{"compound": "iridium monosilicide (IrSi)", "space_group": "Pm-3m", "system": "P = 1.5 GPa", "method": "MACE-MPA-0 (machine-learned potential)", "remark": "without LO-TO splitting", "top zone-centre optical mode [cm^-1]": 103}
{"compound": "ordered Hf0.5Zr0.5O2", "space_group": "P-4m2", "system": "biaxially strained by +1% in the (110) plane, cell otherwise fixed", "method": "GW (G0W0@PBE)", "calculated band gap [eV]": 5.8}
{"compound": "RbCrMo2O8", "space_group": "P-3", "method": "r2SCAN", "largest local magnetic moment (spin contribution) [Bohr magnetons]": 2.810}
{"compound": "hexagonal lanthanum oxysulfide", "system": "+1.2% isotropic strain within the (10-10) plane", "method": "rSCAN", "calculated direct band gap [eV]": 3.733}
{"compound": "trigonal selenium", "system": "P = 1.5 GPa", "method": "LDA", "remark": "doubtful: it includes the strain energy of another functional's geometry", "enthalpy relative to the P3121 phase [meV/atom]": 0.03}
{"compound": "Fe2RuNi", "space_group": "P2/m", "method": "PBE", "N(E) within ~0.2 eV of E_F [states/eV per atom]": 1.315, "avg. Fermi velocity v_F [10⁵ m/s]": 2.497, "spin polarisation near the Fermi level [%]": 5.86, "largest local magnetic moment (spin contribution) [Bohr magnetons]": 2.338}
{"compound": "CoCuSn8", "space_group": "C222", "method": "PBEsol", "atomic volume [Å^3/atom]": 22}
{"compound": "Mn15Fe8B6", "space_group": "Fm-3m", "method": "PBE", "atomic volume [Å^3/atom]": 10}
{"compound": "ErPt5", "space_group": "P6/mmm", "system": "uniaxial strain ∥ [11-20]: -2.4%", "method": "MACE-MPA-0 (machine-learned potential)", "strain energy [meV/atom]": 6.721, "uniaxial tensile stress (negative in compression) [GPa]": -5.070}
{"compound": "NaLaPb2O6", "space_group": "I-42m", "method": "BLYP", "atomic volume [Å^3/atom]": 16}
{"compound": "ordered HfS0.5Se1.5", "space_group": "P-3m1", "system": "ordered, space group P-3m1, 25% unlike pairs", "method": "r2SCAN", "remark": "doubtful: it includes the strain energy of another functional's geometry", "enthalpy of formation [eV atom⁻¹]": -1.6}
{"compound": "epsilon-Ag3Sn", "space_group": "Pmmn", "system": "-0.75% biaxial strain in the (001) plane", "method": "PBE", "atomic volume [Å^3/atom]": 19, "expt.": "unstrained Ag3Sn (Pmmn): volume 18.49 Å³/atom (diffraction)"}